1. NbRuRhAl (P4mm): r2SCAN+D3(BJ) volume 14 Å³/atom
2. rock salt BaSe, at 8 gigapascals: MS2 volume 31 Å³/atom; vs observed: BaSe (Fm-3m) at ambient pressure: volume = 35.94 Å³/atom (diffraction)
3. β′-AgMg: r²SCAN volume 18 Å³/atom; vs observed: volume = 18.00 Å³/atom (diffraction)
4. tetragonal SrC2 (I4/mmm): GGA-PBE volume 19 Å³/atom; vs observed: volume = 19.09 Å³/atom (diffraction)
5. cubic Pb2Si (Fm-3m): SCAN volume 29 Å³/atom
6. tetragonal CSi7 (I-42m): r²SCAN volume 17 Å³/atom
7. MgO (Fm-3m), at 3 GPa: GGA-PBEsol volume 9 Å³/atom; vs observed: MgO (Fm-3m) at ambient pressure: volume = 9.35 Å³/atom (300 K, diffraction)
8. coloradoite (HgTe), at 4 gigapascals: r²SCAN volume 33 Å³/atom; vs observed: HgTe (F-43m) at ambient pressure: volume = 33.50 Å³/atom (diffraction)